Simulation summary

| crystal | symmetry | system | measured | functional | remark | result |
|---|---|---|---|---|---|---|
| TaAl | P-6m2 | - | - | vdW-DF | - | volume 17.7 Å³/atom |
| V4NiPd | Cmmm | under biaxial strain of +1.5% in the (001) plane | - | DFT (r2SCAN) | - | longest distance from V to its first shell of neighbours 2.892 Å; strain normal to the (001) plane -2.233 % |
| MoPt | P4/mmm | - | - | hybrid DFT (HSE06) | - | lowest optical phonon at the zone centre (negative if imaginary) 132.4 cm⁻¹ |
| Ta4ZrNbW2Co4 | Amm2 | under biaxial strain of -0.75% in the (001) plane | - | DFT (r2SCAN) | - | density of states within about 0.4 eV of the Fermi level 0.881 states/eV per atom; energy relative to the unstrained cell 1.529 meV/atom; mean in-plane stress, positive in tension -2.206 GPa |
| Rb2SiF2Cl4 | C2/m | - | - | BEEF-vdW | - | energy of formation -2.18 eV/atom |
| At2Br | C2 | - | - | rVV10 | - | calculated smallest direct gap 0.814 eV |
| Hf2TaSe4Te2 | P3m1 | +1% uniaxial strain along [1-100] | - | HSEsol+SOC | - | calculated band gap 0.00 eV |
| In2Sn2BiSb | P-4m2 | - | - | DFT (PBEsol) | - | density of states within about 0.4 eV of the Fermi level 0.466 states/eV per atom |
| TiSn2O6 | P-31m | - | - | DFT (r2SCAN) | without LO-TO splitting | top optical phonon 718 cm-1 |
| 1T-TiSe2 | - | - | volume = 21.80 Å³/atom (diffraction) | vdW-DF3-opt2 | - | volume 21.4 Å³/atom |
| NbIr2Ga | I4/mmm | - | - | DFT (PBEsol) | - | elastic constant C13 210.0 GPa; elastic constant C33 418.7 GPa; elastic constant C44 75.50 GPa; Poisson's ratio (Hill average) 0.363; longitudinal speed of sound in a polycrystal 4.965 km/s; transverse speed of sound in a polycrystal 2.305 km/s |
| TiNbRu3Ga | Amm2 | +1.5% uniaxial strain along [001] | - | DFT (PBEsol) | - | volume 14.4 Å³/atom |
| YbRu2Si2 | I4/mmm | - | - | DFT (r2SCAN) | doubtful | density of states within about 0.4 eV of the Fermi level 3.013 states/eV per atom |
| SrAgSCl | P4/nmm | -2.4% strain applied along the [001] axis | - | DFT (PBEsol) | - | lowest optical phonon at the zone centre (negative if imaginary) 37.14 cm⁻¹ |
| FrAg3S2 | P-3m1 | - | - | hybrid DFT (HSE06) | - | calculated band gap 3.04 eV |
| LiAg2NbSe2S2 | P2 | - | - | LAK | - | energy of mixing from LiAg2NbSe4 and LiAg2NbS4 in the P-42m structure -3.348 meV/atom |
| Nb4Pd | C2/m | - | - | DFT (PBEsol) | without LO-TO splitting | top optical phonon 222 cm-1 |
| CsZnP | P6_3/mmc | - | - | DFT (PBEsol) | - | mean electron mass 0.33 m_e |
| In2Al2PAs3 | P-4m2 | under biaxial strain of -1% in the (110) plane | - | PET-MAD-S 1.6+D3(BJ) (machine-learned potential) | - | energy relative to the unstrained cell 1.347 meV/atom; mean in-plane stress, positive in tension -0.909 GPa |
| K2NaIrH6 | Fm-3m | under biaxial strain of -0.8% in the (110) plane | - | DFT (r2SCAN) | - | density 3.901 g/cm³; mean distance to the nearest neighbour 1.972 Å; shortest distance from Ir to its first shell of neighbours 1.680 Å; longest distance from Ir to its first shell of neighbours 1.681 Å; strain normal to the (110) plane 0.414 % |
| Al2B3N5 | R3m | -2.25% biaxial strain in the (0001) plane | - | PET-MAD-S 1.6 (machine-learned potential) | - | energy relative to the unstrained cell 17.38 meV/atom; mean in-plane stress, positive in tension -16.89 GPa |
| SnSi3 | P-3m1 | - | - | DFT (PBEsol) | without LO-TO splitting | top optical phonon 467 cm-1 |
| ScCuS2 | R-3m | - | ScCuS2 (P3m1): volume = 18.40 Å³/atom (diffraction) | N12 | - | volume 20.9 Å³/atom |
| Rh3Pt6Zn2Cd | C2/m | - | - | DFT (PBEsol) | - | longitudinal speed of sound in a polycrystal 4.743 km/s; transverse speed of sound in a polycrystal 2.415 km/s; elastic Debye temperature 330.2 K |
| AgZn2I5 | P1 | - | - | AM05+U | doubtful | hole mass (harmonic mean over directions) 2.539 m_e |
| NaAg3ZrSe4 | P-43m | +2% biaxial (111) strain at constant perpendicular cell length | - | optB88-vdW | - | calculated band gap 1.01 eV |
| Mg2LiInS4 | I-42m | - | - | DFT (PBEsol) | - | elastic constant C13 42.21 GPa; elastic constant C33 62.12 GPa; elastic constant C44 26.39 GPa; Poisson's ratio (Hill average) 0.340; longitudinal speed of sound in a polycrystal 5.048 km/s; transverse speed of sound in a polycrystal 2.486 km/s |
| InGaB2P4 | Amm2 | - | - | DFT (r2SCAN) | - | volume 16.8 Å³/atom |
| ZrTi2S5Se | P3m1 | - | - | r²SCAN+D3(BJ) | - | density of states within about 0.2 eV of the Fermi level 0.095 states/eV per atom |
| CsRbLi2Se2 | P4mm | - | - | hybrid DFT (HSE06) | - | elastic Debye temperature 192.8 K |
| AlB2-type CrB2 | P6/mmm | under biaxial strain of +0.75% in the (11-20) plane | unstrained CrB2 (P6/mmm): density = 5.2 g/cm³ (theoretical density); unstrained CrB2 (θ, AlB2 type, P6/mmm): a = 2.969, c = 3.066 Å | DFT (r2SCAN) | - | lattice constant a 2.996 Å; lattice constant c 3.079 Å; density 5.134 g/cm³; mean distance to the nearest neighbour 1.918 Å; shortest distance from Cr to its first shell of neighbours 2.308 Å; longest distance from Cr to its first shell of neighbours 2.320 Å |
| cubic MnZrF6 | - | under biaxial strain of +0.5% in the (001) plane | - | PBE0 | - | largest spin moment on one atom 4.484 μB; energy relative to the unstrained cell 0.489 meV/atom; mean in-plane stress, positive in tension 0.880 GPa |